Pt3NiSe8 in R-3m, No. 166, bromine atom occupying a selenium lattice site (Br_Se) (next to 3 Pt), substitution level 1/32
functional: DFT (LDA)
density of states within about 0.4 eV of the Fermi level: 0.298 states/eV per atom

CoPt in P-3m1, No. 164
functional: hybrid DFT (HSE06)
net magnetic moment: 1.23 μB per atom
expt.: CoPt (P4/mmm): saturation moment per atom = 1.2 μB (magnetization)

BaGdO2 in R-3m, (11-20) surface, 7.1 Å film
functional: DFT (PBEsol)
density of states within about 0.2 eV of the Fermi level: 0.623 states/eV per atom
spin polarisation near the Fermi level: -17.12 %
largest spin moment on one atom: 6.776 μB

Pt3Sn (0001) surface in P6_3/mmc, No. 194, 4.6 Å thin film
functional: HSE12s
density of states within about 0.2 eV of the Fermi level: 0.864 states/eV per atom

CsSnBiI4Br2 in Cc, No. 9
functional: DFT (PBEsol)
volume: 46.9 Å³ per atom

Na6CrFeSi2C2O14 in Pm, No. 6
functional: AM05
remark: not the ground state
largest spin moment on one atom: 3.629 μB

SiBiTe3, neutral silicon-on-bismuth antisite (Si_Bi) in a sheet, 30-atom simulation cell
functional: MS0
remark: doubtful
net spin moment of the cell: 0.500 μB
largest spin moment on one atom: 0.081 μB

Cd2Zn2S3Te in R3m
functional: DFT (PBEsol)
remark: without LO-TO splitting
highest zone-center phonon frequency: 325 cm⁻¹

RuFeP4 (110) surface in P2/m, No. 10, 9.7 Å thin film
functional: r2SCAN+rVV10
calculated band gap: 0.00 eV

ZnTe in R-3m, sheet, 1 layer
functional: HSE06+D3
mean electron effective mass: 0.11 electron masses

Ga6P3As2Sb in Cm, No. 8
functional: hybrid DFT (HSE06)
calculated widest gap near the Fermi level: 1.079 eV
calculated gap between filled and empty levels: 1.079 eV

Ti8CuNi2Pt in I4/mmm
functional: EAM (force field)
volume: 15.8 Å³ per atom